[rev-vdW-DF2] ottemannite Sn2S3 (space group Pnma): volume = 23.6 Å³ per atom [experimental value: volume 23.34 Å³/atom (diffraction)]
[DFT (PBEsol)] Ta4Co6RhCu (space group Cm), -2.4% biaxial strain in the (100) plane, other dimensions held: density of states within about 0.4 eV of the Fermi level = 1.203 states/eV per atom, spin polarisation near the Fermi level = -6.93 %, largest spin moment on one atom = 0.781 μB, energy relative to the unstrained cell = 29.67 meV/atom, mean in-plane stress, positive in tension = -16.51 GPa
[MACE-MPA-0 (machine-learned potential)] tetragonal MnNiO₂ (space group I4₁/amd): volume = 10.6 Å³ per atom
[DFT-LDA] R8 Sn (space group R-3): calculated band gap = 0.00 eV [experimental value: Sn (α (gray tin), Fd-3m): band gap 0.0 eV (zero-gap)]
[DFT (PBEsol)] tetragonal LiBiHf₂O₆ (space group I-42m), at p = 8 GPa: volume = 12.2 Å³ per atom
[DFT (PBE)] tetragonal GeHf₅N₈ (space group I-4), under biaxial strain of +1% in the (001) plane: energy relative to the unstrained cell = 1.788 meV/atom, mean in-plane stress, positive in tension = 2.405 GPa
[SevenNet-l3i5 (machine-learned potential)] rhombohedral Li₂NbAsO₆ (space group R3): elastic constant C44 = 15.61 GPa, Poisson's ratio (Hill average) = 0.315, longitudinal speed of sound in a polycrystal = 5.402 km/s, transverse speed of sound in a polycrystal = 2.809 km/s, elastic Debye temperature = 423.5 K
[Stillinger-Weber (force field)] trigonal Zn₄S₂SeTe (space group P3m1), P3m1 ordering, 40% unlike pairs: volume = 23.0 Å³ per atom
[DFT (r2SCAN)] Cu2WS4, sheet, +4% uniaxial strain in its plane, at right angles to a shortest lattice vector: ionization potential = 5.88 eV
[WC] trigonal NiAuPd₂In₂ (space group P3m1): density of states within about 0.2 eV of the Fermi level = 0.442 states/eV per atom
[DFT (PBE)] HfGeSi2O8 (space group P1) (remark: doubtful): mean electron mass = 2.55 electron masses
[MACE-MPA-0 (machine-learned potential)] orthorhombic V₂W₂CN₃ (space group Pmm2), under biaxial strain of -1% in the (001) plane: volume = 9.4 Å³ per atom